Simulation summary

Tl2WO6 (P-1, no. 2) by HSE -> average volume per atom 13.4 Å³/atom
CaGaSiN3 (Cc, no. 9) by HSE -> calculated smallest direct band-gap energy Eg,dir 4.92 eV
(CH4)8(CS2) (P1, no. 1) by r2SCAN+rVV10 -> net magnetization 0.00 μB/atom
RuOF2 (C2/c, no. 15) by HSE -> calculated smallest direct band-gap energy Eg,dir 2.27 eV
Li2MgGeS4 (I-4) by r²SCAN -> modulus of rigidity 19 GPa, Young's modulus 49 GPa
Cs3BC7 (R-3m, no. 166), (0001) slab by r2SCAN+rVV10 -> γ_surf 0.12 J/m^2
Ag3Cd2Al3 (P3m1, no. 156) by r²SCAN -> enthalpy of formation 0.02 eV/atom
ErGeSe3 (R-3, no. 148), neutral V_Se by HSE06+D3 (remark: 4f moments left out) -> net magnetic moment of the vacancy supercell relative to the pristine supercell 0.00 Bohr magnetons
LaMn2Ni3 (Cmmm), (201) surface by r²SCAN -> vacuum work function 3.56 eV
K2Zn2O3 (P2_1/c, no. 14) by r²SCAN -> modulus of rigidity 32 GPa, Young's modulus 84 GPa
Pt3Si (Immm, no. 71), (121) slab by r²SCAN -> r²SCAN adsorption energy E_ads of molecularly adsorbed H2O -0.67 eV
Ba5Nb2O9(O2) (C2/c, no. 15) by a fit to the RPA's screening (on r2SCAN's bands) -> range-separation parameter μ 1.37 Å⁻¹
Cs2Y2Ti3O10 (P-1, no. 2) by r2SCAN+U+rVV10 -> enthalpy of formation -3.31 eV/atom
SiOS3 (I-4, no. 82) by HSE -> calculated smallest direct band-gap energy Eg,dir 3.78 eV
Ag3Ta4O12 (Im-3), (110) surface by r²SCAN -> γ_surf 1.15 J/m^2
VCrB8 (Pmmm, no. 47), (111) slab, spin-paired calculation by r²SCAN -> γ_surf 3.05 J/m^2
Bi2AlRhO6 (R3, no. 146) by HSE -> average volume per atom 11.7 Å³/atom
Ge2TeI2 (R-3m, no. 166) by HSE06+D3 -> calculated smallest direct band-gap energy Eg,dir 1.52 eV, calculated Eg^SOC 1.29 eV, crystal density 5.76 g/cm³, formation energy with respect to competing phases 27 meV per atom
Sr2PtO4 (I4_1/acd, no. 142), (001) slab by r²SCAN -> γ_surf 0.66 J/m^2
RbPb2BiSe4 (R-3m, no. 166), neutral V_Pb by r²SCAN -> net magnetic moment of the vacancy supercell relative to the pristine supercell 0.00 Bohr magnetons
Li3CuGa2Al2Ge8N16 (P1) by HSE -> calculated Eg 2.70 eV
Ca3B2P4 (C2/c, no. 15) by the study of doping limits (r2SCAN, against HSE06's band edges) -> p-type dopability limit above the valence band edge -0.43 eV, upper limit of the Fermi level under n-type doping, measured down from the CBM 0.40 eV
Sc2Fe2RuAl (C2/m, no. 12), (100) slab by r²SCAN -> vacuum work function 3.66 eV
Cs2CuAlCl6 (C2/c) by HSE -> calculated Eg 4.78 eV
Cu3PS4 (I-42m, no. 121) by r2SCAN+rVV10 -> enthalpy of formation -0.37 eV/atom
Th3ReC4 (Pmmm, no. 47) by r2SCAN+rVV10 -> crystal density 11.45 g/cm³, formation energy with respect to competing phases 96 meV per atom, crystal binding energy relative to isolated atoms 7.55 eV/atom, electronic density of states at the Fermi level N(EF) 0.51 per eV per atom
Ta3B2 (P4/mbm, no. 127) by r²SCAN -> crystal density 14.92 g/cm³, formation energy with respect to competing phases -32 meV per atom, crystal binding energy relative to isolated atoms 7.99 eV/atom, electronic density of states at the Fermi level N(EF) 0.24 per eV per atom [experimental value: density = 15.01 g/cm³ (D5a, tetragonal)]
In2Ga13RhO24 (P1, no. 1), start: r²SCAN by GW (G0W0 from r2SCAN) -> calculated Eg 2.68 eV
Zr2GeSeS4 (P2_1/m, no. 11) by r²SCAN -> enthalpy of formation -1.39 eV/atom
Li4Hg29Mn2Se32 (Cm, no. 8) by r2SCAN+rVV10 -> average volume per atom 27.7 Å³/atom
In2Ti4N5 (P-3m1, no. 164) by r²SCAN -> average volume per atom 12.4 Å³/atom
FeVO4 (P-43m, no. 215) by r2SCAN, Reuss's bound at 300 K -> bulk modulus in the Reuss approximation at T = 300 K from the r2SCAN meta-GGA 174.7 GPa [experimental value: FeVO4 (P2/c): bulk modulus = 174 GPa (high-pressure powder XRD)]